Calculated properties

Formula & Space group & Case & lab value & Method & Result \\
\hline
NbTaLi$_{2}$O$_{6}$ & R3 & - & - & HSE06@PBE & calculated widest gap near the Fermi level 5.511 eV; calculated gap between filled and empty levels 5.511 eV \\
Zn$_{3}$Mg$_{2}$S$_{5}$ & Cm & neutral sulfur-site vacancy (site 1 of 5), 30-atom cell & - & HSE06@PBE & calculated widest gap near the Fermi level 2.508 eV; calculated gap between filled and empty levels 2.508 eV \\
CsRbSnI6 & F-43m & - & - & PBE+D3 & calculated widest gap near the Fermi level 1.984 eV; calculated gap between filled and empty levels 0.000 eV \\
PdNa$_{2}$C$_{2}$ & P$\bar{3}$m1 & rhodium-on-palladium substitution, 1 in 6 & undoped PdNa2C2 (P-3m1): smallest direct gap = 2.09 eV (powder, diffuse reflectance) & r²SCAN & calculated widest gap near the Fermi level 0.315 eV; calculated gap between filled and empty levels 0.000 eV \\
3R-MoS2 & R3m & under +1.5% of biaxial strain in the (0001) plane & - & PBE+D3(BJ) & calculated widest gap near the Fermi level 0.675 eV; calculated gap between filled and empty levels 0.675 eV \\
LiYNCl & R3m & neutral H interstitial, 28-atom cell & - & PBE0@PBE & calculated widest gap near the Fermi level 3.834 eV; calculated gap between filled and empty levels 1.530 eV; net spin moment of the cell 1 μB; largest spin moment on one atom 0.106 μB \\
cubic AlAs & - & - & band gap = 2.16 eV & HSE06@PBE & calculated widest gap near the Fermi level 2.130 eV; calculated gap between filled and empty levels 2.130 eV \\
AlScYN$_{3}$ & P1 & neutral scandium-on-yttrium antisite defect (site 2 of 2), 24-atom cell & - & PBE0 & calculated widest gap near the Fermi level 2.200 eV; calculated gap between filled and empty levels 2.200 eV \\
Ti$_{3}$ZrO$_{8}$ & Cm & neutral titanium-site vacancy (site 2 of 3), 36-atom cell & - & GGA-PBEsol & calculated widest gap near the Fermi level 1.424 eV; calculated gap between filled and empty levels 0.000 eV \\
MoWSe$_{2}$Te$_{2}$ & P3m1 & - & - & PBE0@PBE & calculated widest gap near the Fermi level 1.788 eV; calculated gap between filled and empty levels 1.788 eV \\
wurtzite BN & - & neutral boron-site vacancy, under +1.5% of biaxial strain in the (0001) plane, 48-atom cell & undoped BN (hexagonal, P63/mmc): band gap = 5.95 eV & GGA-PBE & calculated widest gap near the Fermi level 4.497 eV; calculated gap between filled and empty levels 0.604 eV \\
Al$_{2}$GaN$_{3}$ & Cm & - & Al2GaN3 (alloy, P63mc): band gap = 4.87 eV (film, optical transmittance and reflectance) & HSE06@PBE & calculated widest gap near the Fermi level 4.466 eV; calculated gap between filled and empty levels 4.466 eV \\